Experimentally, ZrO2 (P21/c) has a smallest direct gap of 5.3 eV (monoclinic, electron energy loss spectroscopy). When monoclinic ZrO2 [P2_1/c, no. 14] is calculated with DFT-r2SCAN, the computed smallest direct gap is 4.196 eV.